Simulation summary

- NbV2C in Cmmm, orthorhombic: r²SCAN root-mean-square Fermi velocity 3.76 10⁵ m/s
- LiCaBi in Pnma, orthorhombic: HSE06 computed band gap 0.99 eV
- Co3Cr4(PO4)6 in P-1, triclinic: r²SCAN+rVV10 formation energy -2.29 eV/atom
- ZnBeO2 in Pna2_1, orthorhombic: HSEsol electronic permittivity 3.39, lowest optical vibration at Γ 131 cm⁻¹, highest vibration at Γ, with the longitudinal shift 941 cm⁻¹
- TlSbF6 in R-3m, rhombohedral: r²SCAN+rVV10 bulk modulus 27 GPa
- MgV2O5 in Cmcm, orthorhombic: r²SCAN+U (remark: without LO-TO splitting) highest zone-center phonon frequency 1023 cm-1; vs expt.: highest zone-centre phonon 1002 cm⁻¹ (Raman scattering)
- Ag2GaCrO4 in P2/m, monoclinic: r²SCAN+U computed least direct gap 1.64 eV
- CuNiMnO4 in Imma, orthorhombic: r²SCAN+U with the gap of HSE06, with independent particles film's extinction coefficient k at 193 nm 1.41, film's refractive index n at 193 nm 2.01
- YZrPt6 in P4/mmm, tetragonal: Ziman's formula (on r²SCAN's electron-phonon coupling, with PBEsol's spin-orbit correction) rise of the phonon-limited resistivity with temperature at 300 K in r2SCAN, with any correction for spin-orbit coupling 0.349 % per K
- Sc4AsTe3 in P-3m1, trigonal, spin-orbit: if heavy: Ziman's formula (on r²SCAN's electron-phonon coupling, with PBEsol's spin-orbit correction) rise of the phonon-limited resistivity with temperature at 300 K in r2SCAN, with any correction for spin-orbit coupling 0.364 % per K
- BiMg2O2(PO4) in Cmcm, orthorhombic: r²SCAN volume 12.3 Å³/atom; vs expt.: BiMg2O2(PO4) (Pnma): volume 12.25 Å³/atom (diffraction)
- Ca3PbSe4 in Pm-3m, cubic: r²SCAN+rVV10 shear modulus 34 GPa, Young's modulus 83 GPa
- Na3TeF in Pm-3m: AMSET without the carriers' screening of phonons (r²SCAN's bands fitted to HSE06's, with spin-orbit coupling) mobility of holes at 900 K by AMSET 1 cm²/(V s), peak power factor with holes at 900 K by AMSET 12.0 μW/(cm K²), Seebeck coefficient with 10¹⁹ holes per cm³ at 900 K by AMSET 646 μV/K, peak figure of merit with holes at 900 K for an assumed lattice 0.87, mobility of holes at 900 K by AMSET along the second-best axis 1 cm²/(V s), rate at which polar phonons scatter holes in the pure crystal at 900 K 1139.8 per ps
- BaCu3Ge2 in P6/mmm, hexagonal: r²SCAN bulk modulus 76 GPa
- CrTi2O5 in P-1, triclinic, temperature: 600, mass of: Ti, mass: 125.0: Boltzmann equation in r²SCAN+U, with Ti's mass set to 125 (remark: without scattering by spins) lattice thermal conductivity along b at 600 K by the Boltzmann equation in r2SCAN+U, with one element's mass changed 5.46 W/(m K), lattice thermal conductivity along c at 600 K by the Boltzmann equation in r2SCAN+U, with one element's mass changed 5.52 W/(m K)
- Ti2ON2 in P1, triclinic: DD-r²SCANH computed band gap 1.99 eV
- CuHgInTe3 in Cc, (33-1) surface: r²SCAN+rVV10 surface energy 0.42 J/m2
- Heusler Co2TiAl in Fm-3m: r²SCAN, with independent particles film's extinction coefficient k at 365 nm 3.45, film's refractive index n at 365 nm 3.51
- ZrTiInN in P-3m1: HSE06 formation energy -1.14 eV/atom
- Zn3SeS2 in Cc, monoclinic, temperature: 300, grain: 20, mass of: S, mass: 79.0: Boltzmann equation in r²SCAN, with S's mass set to 79 share of the heat-carrying phonons' scattering that is by four-phonon collisions at 300 K by the Boltzmann equation in r2SCAN, with one element's mass changed 15.2 %, free path beyond which half of the heat is carried at 300 K by the Boltzmann equation in r2SCAN, with one element's mass changed 115.6 nm, lattice thermal conductivity along a at 300 K by the Boltzmann equation in r2SCAN, with one element's mass changed 19.69 W/(m K), lattice thermal conductivity along b at 300 K by the Boltzmann equation in r2SCAN, with one element's mass changed 17.94 W/(m K), lattice thermal conductivity along c at 300 K by the Boltzmann equation in r2SCAN, with one element's mass changed 19.47 W/(m K), mean lattice thermal conductivity in grains of 20 nm at 300 K by the Boltzmann equation in r2SCAN, with one element's mass changed 4.54 W/(m K)
- Mn4Co3 in I4/mmm, tetragonal: r²SCAN density 7.90 g/cm³, energy above competing phases 51 meV/atom, cohesive energy 4.02 eV/atom, states at Fermi level 0.50 per eV per atom
- chalcopyrite CdGeP2 in I-42d, tetragonal: at 0 K, r²SCAN largest clamped Pockels coefficient r 4.69 pm/V, clamped n³r over the permittivity along the field in the best direction 12.66 pm/V, largest clamped n³r 166.8 pm/V
- chalcopyrite AgGaTe2: HSE06+D3 electronic permittivity 8.72, lowest optical vibration at Γ 27 cm⁻¹, highest vibration at Γ, with the longitudinal shift 232 cm⁻¹; vs expt.: electronic permittivity 11 (chalcopyrite, along c)
- CrPt6Al in P4/mmm, tetragonal: r²SCAN net magnetic moment 0.38 μB/atom
- IrAl3 in P6_3/mmc, hexagonal: LDA bulk modulus 167 GPa
- Ni7InAs2 in I4/mmm, tetragonal: r²SCAN density 8.66 g/cm³, energy above competing phases 23 meV/atom, cohesive energy 4.24 eV/atom, states at Fermi level 0.53 per eV per atom
- ordered ZnGeAs0.5P1.5(2 0 1) surface in C2, monoclinic: r²SCAN surface energy 0.89 J/m2
- LiBeN in P2_1/c, monoclinic: r²SCAN shear modulus 71 GPa, Young's modulus 171 GPa
- brüggenite (Ca(IO3)2·H2O): r²SCAN0 static dielectric constant 7.9
- YSc2Te in Cmcm, orthorhombic: r²SCAN+rVV10 shear modulus 42 GPa, Young's modulus 105 GPa
- ordered Ga1.5Al0.5O3 in P-1, triclinic: HSE06 formation energy -2.25 eV/atom
- SmMn6Sn6(11-22) surface in P6/mmm, hexagonal: r²SCAN work function 4.02 eV